First-principles data

compound	space group	case	method	remark	result	experiment
lithium strontium germanide LiSr₂Ge₃	No. 58	uniaxially strained by -1% along [010]	GGA-PBE	-	electronic DOS in a window of about ±0.4 eV centered on the Fermi energy 0.238 states/eV per atom	-
K₂O₆BrCl	No. 160	uniaxially strained by +1.2% along [11̄00]	GGA-PBEsol	-	effective mass of electrons 0.98 m₀	-
CoRhAsBi	No. 156	-	PET-OMat-S (machine-learned potential)	without LO-TO splitting	highest optical phonon frequency at Γ 240 cm^-1	-
α-VSO₅	-	↑↓↑↓ spin stacking of (100) planes	r2SCAN+rVV10	-	maximum local spin moment 1.048 μB	-
cadmium zinc niobium sulfide CdZnNb₂S₇	No. 5	(001)-plane biaxial strain: +1.5%, cell clamped out of plane	optB88-vdW	doubtful	effective mass of electrons 1.29 m₀	-
LiMgP	P4/nmm	-	GGA-PBE	doubtful	electronic DOS in a window of about ±0.2 eV centered on the Fermi energy 0.044 states/eV per atom	-
scandium indium nitride ScInN₂	No. 166	-	GGA-PBE	without LO-TO splitting	highest optical phonon frequency at Γ 565 cm^-1	-
manganese gallium silver nitride Mn₆GaAgN₂	No. 225	-	GGA-PBE	-	magnetic moment per atom 0.8 Bohr magnetons per atom	-
copper nickel oxide CuNi₂O₄	No. 227	-	WC	doubtful	electronic DOS in a window of about ±0.4 eV centered on the Fermi energy 0.539 states/eV per atom; spin polarisation in the vicinity of the Fermi level 50.46 %	-
MnSe2	Pa-3	-	GGA-PBE	-	magnetic moment per atom 0.3 Bohr magnetons per atom	MnSe2 (P-3m1): saturation moment per atom = 1.3 μB (monolayer, film, approximate, MBE-grown on GaSe-seeded GaAs)
manganese sulfide	No. 166	-	r²SCAN	-	cell volume per atom 17 A^3/atom	MnS (F-43m): volume = 21.95 Å³/atom (diffraction)
TiSnO₂S₂	No. 65	-	MACE-MPA-0 (machine-learned potential)	-	formation enthalpy -1.4 eV per atom	-
hafnium titanium oxide HfTi₃O₈	No. 6	-	SCAN	-	effective mass of electrons 1.75 m₀	-
indium gallium aluminum arsenide InGaAlAs₃	No. 25	uniaxially strained by +1.5% along [001]	GGA-PBEsol	-	cell volume per atom 25 A^3/atom	-
alpha-sodium disulfide	-	(0001)-plane biaxial strain: +2%, cell clamped out of plane	DFT-LDA	-	effective mass of electrons 0.37 m₀	-
niobium titanium oxide NbTi₃O₈	No. 12	-	GGA-PBEsol	-	a-axis lattice constant 9.312 Å; b 5.927 Å; c-axis lattice parameter 4.657 Å; density 4.710 g/cm³; ⟨dNN⟩ 1.965 Å; ∠(a, c) of the conventional cell 90.44 deg	-
RbLaS2	R-3m	+1.6% uniaxial strain along [0001]	GGA-PBEsol	-	hole conductivity effective mass (directional harmonic mean) 0.758 m₀; strain-induced change in total energy 1.129 meV/atom; longitudinal stress in uniaxial tension (+) or compression (−) 0.806 GPa	-
GeSb₂S₄	No. 160	+1% uniaxial deformation along [0001], cell otherwise fixed	r2SCAN+rVV10	-	⟨dNN⟩ 2.641 Å; distance from antimony to the closest atom in its first coordination shell 2.643 Å; longest Sb bond length in the first coordination shell 2.899 Å	-
AgCuSn8	C222	-	GGA-PBE	-	electronic DOS in a window of about ±0.2 eV centered on the Fermi energy 0.469 states/eV per atom	-
GaInPAs	No. 160	biaxially strained by -1% in the (0001) plane	r2SCAN+D3(BJ)	-	calculated band gap 0.4 eV	-
K3NaTe2O6	P-3	-2.4% biaxial strain in the (0001) plane	r2SCAN+D4	-	effective mass of electrons 1.17 m₀	-
Pb₂AsTaO₆	No. 225	in the unit cell of Pb₂ScTaO₆	GGA-PBE	-	hole conductivity effective mass (directional harmonic mean) 0.311 m₀	-
SbGaNAs	Pmm2	-	PBE+D3(BJ)	-	electronic DOS in a window of about ±0.2 eV centered on the Fermi energy 0.249 states/eV per atom; ⟨vF⟩ 5.703 10⁵ m/s	-
Cd2SSe	P3m1	+2.25% biaxial strain in the (0001) plane, other dimensions held	PBE+D4	without LO-TO splitting	highest optical phonon frequency at Γ 246 cm^-1	-
magnesium zinc oxide MgZnO₂	No. 187	-	PET-OMAD-S (machine-learned potential)	-	cell volume per atom 11 A^3/atom	-
Al2SeS	-	sheet, on the lattice of Ga2SeS	GGA-PBE	-	⟨dNN⟩ 2.418 Å; z_max − z_min of the atomic positions 4.774 Å; average of the 4 shortest interatomic distances from the Al site 2.461 Å	-
iridium platinum nickel silicide IrPt₂Ni₂Si₄	No. 156	-	RPBE	-	electronic DOS in a window of about ±0.2 eV centered on the Fermi energy 0.433 states/eV per atom	-
La-Sn-Pd compound LaSnPd₂	No. 123	-	PET-MAD-S 1.6 (machine-learned potential)	-	lowest optical-branch frequency at the BZ center (negative for an imaginary mode) -43.28 cm^-1	-
bcc iron	-	-	GGA-PBEsol	-	Debye temperature from elastic constants 525.7 K	Debye temperature = 453 K (calorimetric, fit to whole heat capacity curve)
Nb3VO8	Cmmm	-	DFT-LDA	-	magnetic moment per atom 0.2 Bohr magnetons per atom	-
magnesium titanium selenide MgTiSe₃	No. 99	-	vdW-DF-C09	-	cell volume per atom 27 A^3/atom	-
titanium orthosilicate	No. 65	-	rSCAN	-	hole conductivity effective mass (directional harmonic mean) 1.784 m₀	-